[SevenNet-l3i5 (machine-learned potential)] La2Ni2GaAs (P-6m2): shear modulus (Hill average) = 21.60 GPa, Young's modulus (Hill average) = 59.66 GPa, elastic constant C11 = 128.1 GPa, elastic constant C12 = 97.08 GPa, elastic constant C13 = 64.02 GPa, elastic constant C33 = 86.28 GPa
[PET-OMAD-S (machine-learned potential)] Hf3Ti3In2 (C222): shear modulus (Hill average) = 52.36 GPa, Young's modulus (Hill average) = 135.5 GPa, highest zone-centre vibration of the computed cell = 231.4 cm⁻¹, energy of mixing from Ti3In and Hf3In in the I4/mmm structure = 19.89 meV/atom, Poisson's ratio (Hill average) = 0.294, longitudinal speed of sound in a polycrystal = 4.286 km/s
[SOGGA] SnCuGe (F4̄3m, no. 216): shear modulus (Hill average) = 5.91 GPa, Young's modulus (Hill average) = 17.35 GPa, elastic constant C11 = 124.7 GPa, elastic constant C12 = 69.40 GPa, elastic constant C44 = 0.34 GPa, Poisson's ratio (Hill average) = 0.467
[SevenNet-l3i5 (machine-learned potential)] Mg₂Ga₂O₅ (R3m, no. 160): shear modulus (Hill average) = 44.54 GPa, Young's modulus (Hill average) = 121.4 GPa, elastic constant C11 = 210.5 GPa, elastic constant C12 = 147.4 GPa, elastic constant C13 = 91.03 GPa, elastic constant C33 = 247.2 GPa
[PET-OMat-S (machine-learned potential)] MgPtIn (F4̄3m, no. 216): shear modulus (Hill average) = 16.55 GPa, Young's modulus (Hill average) = 46.48 GPa, elastic constant C11 = 107.4 GPa, elastic constant C12 = 67.22 GPa, elastic constant C44 = 14.55 GPa, Poisson's ratio (Hill average) = 0.404
[PBEsol] Hg₂SnGeAs₄ (I4̄, no. 82): shear modulus (Hill average) = 26.06 GPa, Young's modulus (Hill average) = 68.00 GPa, elastic constant C11 = 81.27 GPa, elastic constant C12 = 46.66 GPa, elastic constant C13 = 47.16 GPa, elastic constant C33 = 78.03 GPa
[PET-OMAD-S (machine-learned potential)] HfNb3CN3 (Pm-3m): shear modulus (Hill average) = 157.5 GPa, Young's modulus (Hill average) = 397.7 GPa, elastic constant C11 = 614.5 GPa, elastic constant C12 = 111.4 GPa, elastic constant C44 = 114.0 GPa, Poisson's ratio (Hill average) = 0.263
[PBEsol] Zn₂Hg₃STe₄ (Cm, no. 8): shear modulus (Hill average) = 17.69 GPa, Young's modulus (Hill average) = 47.18 GPa, highest zone-centre vibration of the computed cell = 290.0 cm⁻¹, Poisson's ratio (Hill average) = 0.333, longitudinal speed of sound in a polycrystal = 3.151 km/s, transverse speed of sound in a polycrystal = 1.575 km/s
[PET-MAD-S 1.6 (machine-learned potential)] KAgTe (P-6m2): shear modulus (Hill average) = 14.79 GPa, Young's modulus (Hill average) = 37.53 GPa, elastic constant C11 = 75.30 GPa, elastic constant C12 = 35.11 GPa, elastic constant C13 = 6.44 GPa, elastic constant C33 = 31.94 GPa
[PET-OMat-S (machine-learned potential)] LaNi4Zn2 (I4/mmm): shear modulus (Hill average) = 39.35 GPa, Young's modulus (Hill average) = 105.6 GPa, elastic constant C11 = 171.7 GPa, elastic constant C12 = 93.11 GPa, elastic constant C13 = 76.24 GPa, elastic constant C33 = 167.8 GPa
[PBEsol] Na₃LiBe₂S₄ (Cm, no. 8): shear modulus (Hill average) = 11.48 GPa, Young's modulus (Hill average) = 31.51 GPa, highest zone-centre vibration of the computed cell = 583.9 cm⁻¹, energy of mixing from Na2BeS2 and Li2BeS2 in the Ibam structure = 15.29 meV/atom, Poisson's ratio (Hill average) = 0.372, longitudinal speed of sound in a polycrystal = 5.147 km/s
[MACE-MPA-0 (machine-learned potential)] Ga₃AlP₃Sb (Amm2, no. 38): shear modulus (Hill average) = 36.02 GPa, Young's modulus (Hill average) = 92.86 GPa, Poisson's ratio (Hill average) = 0.289, Vickers hardness (empirical estimate) = 5.439 GPa, longitudinal speed of sound in a polycrystal = 5.444 km/s, transverse speed of sound in a polycrystal = 2.966 km/s
[PBEsol] CsLaMo₂O₈ (P3̄m1, no. 164): shear modulus (Hill average) = 9.49 GPa, Young's modulus (Hill average) = 24.57 GPa, elastic constant C11 = 44.50 GPa, elastic constant C12 = 21.52 GPa, elastic constant C13 = 10.09 GPa, elastic constant C33 = 22.77 GPa
[PET-OMat-S (machine-learned potential)] YScAuAg (F4̄3m, no. 216): shear modulus (Hill average) = 15.16 GPa, Young's modulus (Hill average) = 42.72 GPa, elastic constant C11 = 89.87 GPa, elastic constant C12 = 71.95 GPa, elastic constant C44 = 21.57 GPa, Poisson's ratio (Hill average) = 0.409
[rVV10] RbTaOBr₄ (C2, no. 5): shear modulus (Hill average) = 14.10 GPa, Young's modulus (Hill average) = 34.67 GPa, Poisson's ratio (Hill average) = 0.230
[PET-OMAD-S (machine-learned potential)] CaLaAsTe (R3m): shear modulus (Hill average) = 23.41 GPa, Young's modulus (Hill average) = 59.36 GPa, elastic constant C11 = 72.54 GPa, elastic constant C12 = 22.75 GPa, elastic constant C13 = 32.72 GPa, elastic constant C33 = 62.48 GPa
[PET-OMat-S (machine-learned potential)] SnSi₄C₅ (Imm2, no. 44): shear modulus (Hill average) = 152.5 GPa, Young's modulus (Hill average) = 358.7 GPa, Poisson's ratio (Hill average) = 0.176, Vickers hardness (empirical estimate) = 23.03 GPa, longitudinal speed of sound in a polycrystal = 9.603 km/s, transverse speed of sound in a polycrystal = 6.021 km/s
[PET-OMAD-S (machine-learned potential)] V₃Mo (Immm, no. 71): shear modulus (Hill average) = 32.05 GPa, Young's modulus (Hill average) = 90.92 GPa, Poisson's ratio (Hill average) = 0.418, longitudinal speed of sound in a polycrystal = 5.465 km/s, transverse speed of sound in a polycrystal = 2.048 km/s, elastic Debye temperature = 290.5 K
[PET-OMAD-S (machine-learned potential)] Mg3Hg2Se5 (R3m): shear modulus (Hill average) = 12.54 GPa, Young's modulus (Hill average) = 34.59 GPa, elastic constant C11 = 69.95 GPa, elastic constant C12 = 40.63 GPa, elastic constant C13 = 34.63 GPa, elastic constant C33 = 68.83 GPa
[MACE-MPA-0 (machine-learned potential)] TiMoZn₄ (P4/mmm, no. 123) (remark: doubtful: it relaxed to a cell whose proportions differ from the given one's by over 8%): shear modulus (Hill average) = 49.58 GPa, Young's modulus (Hill average) = 131.8 GPa, elastic constant C11 = 189.9 GPa, elastic constant C12 = 113.2 GPa, elastic constant C13 = 112.8 GPa, elastic constant C33 = 132.6 GPa
[PET-MAD-S 1.6 (machine-learned potential)] CsRbCa2As2 (P4mm): shear modulus (Hill average) = 12.16 GPa, Young's modulus (Hill average) = 30.89 GPa, elastic constant C11 = 48.57 GPa, elastic constant C12 = 5.10 GPa, elastic constant C13 = 15.22 GPa, elastic constant C33 = 33.54 GPa
[PET-OMat-S (machine-learned potential)] YFe₂Zn (R3m, no. 160): shear modulus (Hill average) = 37.86 GPa, Young's modulus (Hill average) = 97.71 GPa, elastic constant C11 = 164.8 GPa, elastic constant C12 = 66.82 GPa, elastic constant C13 = 41.57 GPa, elastic constant C33 = 99.94 GPa
[PET-OMAD-S (machine-learned potential)] ScRhCuZn (F4̄3m, no. 216): shear modulus (Hill average) = 19.39 GPa, Young's modulus (Hill average) = 55.48 GPa, elastic constant C11 = 133.8 GPa, elastic constant C12 = 132.0 GPa, elastic constant C44 = 60.34 GPa, Poisson's ratio (Hill average) = 0.430
[MACE-MPA-0 (machine-learned potential)] Mg₆Cu₂Pd (P3̄m1, no. 164): shear modulus (Hill average) = 21.41 GPa, Young's modulus (Hill average) = 56.87 GPa, elastic constant C11 = 99.28 GPa, elastic constant C12 = 44.50 GPa, elastic constant C13 = 23.81 GPa, elastic constant C33 = 113.4 GPa
[PET-OMAD-S (machine-learned potential)] Ni₂AuPb (Fm3̄m, no. 225): shear modulus (Hill average) = 30.37 GPa, Young's modulus (Hill average) = 85.26 GPa, elastic constant C11 = 163.5 GPa, elastic constant C12 = 139.9 GPa, elastic constant C44 = 56.08 GPa, Poisson's ratio (Hill average) = 0.404
[PET-OMAD-S (machine-learned potential)] YVO4 (P4/nbm): shear modulus (Hill average) = 51.68 GPa, Young's modulus (Hill average) = 138.9 GPa, energy relative to the I41/amd structure = 76.10 meV/atom, Poisson's ratio (Hill average) = 0.344, longitudinal speed of sound in a polycrystal = 6.652 km/s, transverse speed of sound in a polycrystal = 3.243 km/s; vs observed: YVO4 (I41/amd): Young's modulus 133 GPa, Poisson's ratio 0.33 (single crystal, Nd-doped)
[r²SCAN] hafnium oxide (P4₂/nmc, no. 137), P = 7.5 GPa: shear modulus (Hill average) = 96.90 GPa, Young's modulus (Hill average) = 256.8 GPa, elastic constant C11 = 457.2 GPa, elastic constant C12 = 280.6 GPa, elastic constant C13 = 94.29 GPa; vs observed: HfO2 (P21/c) at ambient pressure: shear modulus 109.2 GPa (powder, sonic resonance at room temperature); HfO2 (monoclinic, P21/c) at ambient pressure: Young's modulus 246 GPa (ceramic, 298 K)
[LDA] Zn2Hg2SSe2Te (Pmm2): shear modulus (Hill average) = 21.15 GPa, Young's modulus (Hill average) = 56.96 GPa, highest zone-centre vibration of the computed cell = 265.5 cm⁻¹, Poisson's ratio (Hill average) = 0.346, longitudinal speed of sound in a polycrystal = 3.588 km/s, transverse speed of sound in a polycrystal = 1.740 km/s
[PET-OMAD-S (machine-learned potential)] BaSr₂S₃ (P3̄m1, no. 164): shear modulus (Hill average) = 29.14 GPa, Young's modulus (Hill average) = 72.54 GPa, elastic constant C11 = 82.29 GPa, elastic constant C12 = 25.09 GPa, elastic constant C13 = 33.23 GPa, elastic constant C33 = 78.79 GPa
[PET-OMAD-S (machine-learned potential)] GeSiN₂O (Cc, no. 9): shear modulus (Hill average) = 82.28 GPa, Young's modulus (Hill average) = 201.6 GPa, Poisson's ratio (Hill average) = 0.225, longitudinal speed of sound in a polycrystal = 7.886 km/s, transverse speed of sound in a polycrystal = 4.697 km/s, elastic Debye temperature = 660.3 K
[PET-MAD-S 1.6+D3(BJ) (machine-learned potential)] NaYSeTe (R3m): shear modulus (Hill average) = 24.86 GPa, Young's modulus (Hill average) = 60.90 GPa, elastic constant C11 = 79.46 GPa, elastic constant C12 = 19.31 GPa, elastic constant C13 = 21.03 GPa, elastic constant C33 = 54.65 GPa
[LDA] CuZnInSe3 (Cm): shear modulus (Hill average) = 26.28 GPa, Young's modulus (Hill average) = 69.94 GPa, Poisson's ratio (Hill average) = 0.330, longitudinal speed of sound in a polycrystal = 4.238 km/s, transverse speed of sound in a polycrystal = 2.133 km/s, elastic Debye temperature = 250.3 K; vs observed: CuZnInSe3 (alloy, F-43m): Debye temperature 223 K (calorimetric, fit of Cp/T against T² below 6 K)